Q: What does MS1 give for CaMn3SiGe3O12 (space group R-3) (remark: not the ground state; doubtful: it includes the strain energy of another functional's geometry)?
A: The E_form is -1.95 eV per atom.

Task: estimate the TASK result for La3AsS3 (space group P21/m) (+0.8% uniaxial strain along [001]).
Answer: calculated bandgap 1.20 eV

Measurements on unstrained MnCo2Al (Fm-3m) find a saturation moment per atom of 1.018 μB.
Task: estimate the DFT (PBEsol) result for full-Heusler MnCo2Al (-0.75% biaxial strain in the (001) plane).
Answer: magnetization M 1.00 Bohr magnetons per atom

Task: estimate the DFT (r2SCAN) result for CoNiAgCu (space group Pmm2).
Answer: E_form 0.27 eV per atom

Task: estimate the PET-OMat-S (machine-learned potential) result for Gd2BiO2 (space group I4/mmm).
Answer: volume per atom 21.3 A^3/atom

Q: What does DFT (PBEsol) give for MgHfPtZn (space group F-43m)?
A: The volume per atom is 16.6 A^3/atom.

Q: What does hybrid DFT (HSE06) give for Pd2Cd (space group C2/m) (on the lattice of Pd2In)?
A: The calculated bandgap is 0.00 eV.

Q: What does PET-OMAD-S (machine-learned potential) give for Cd2SnS2Te (space group P-3m1)?
A: The min. optical phonon freq. at Γ (imag. as negative) is 44.05 cm^-1.

Q: What does DFT (PBEsol) give for Rb2PbHfSe4 (space group P2/m) (remark: doubtful)?
A: The orientationally averaged electronic relative permittivity εr,∞ is 8.139 and the isotropically averaged refractive index n(λ → ∞) is 2.853.

Task: estimate the MACE-MPA-0 (machine-learned potential) result for PdNi6Ge4 (space group P3m1).
Answer: volume per atom 13.3 A^3/atom

Task: estimate the DFT (PBEsol) result for CrCo5 (space group Cmmm) (remark: doubtful).
Answer: magnetization M 0.62 Bohr magnetons per atom

Q: What does DFT (r2SCAN) give for Zr4Ni5Ag3Sn4 (space group P-43m)?
A: The ρ is 8.925 g/cm3, the mean nearest-neighbour (NN) spacing is 2.752 angstrom, the unit cell dimension a is 6.472 angstrom and the average distance from the Ni site to its 8 nearest neighbors is 2.786 angstrom.

Task: estimate the hybrid DFT (HSE06) result for Ag6Bi2SC4O16 (space group Fd-3) (on the lattice of Na6Bi2SC4O16).
Answer: calculated bandgap 0.00 eV

In the lab, unstrained NiSi (Pnma) shows a band gap of 0 eV (metallic, no gap).
Task: estimate the HSEsol result for MnP-type NiSi (+1.8% shear strain between [001] and [100]).
Answer: calculated bandgap 0.00 eV

Task: estimate the r²SCAN+D3(BJ) result for NbTaS2Se2 (space group C2/m).
Answer: calculated bandgap 0.00 eV

Q: What does hybrid DFT (HSE06) give for Sc3BN4 (space group Imm2)?
A: The volume per atom is 12.3 A^3/atom.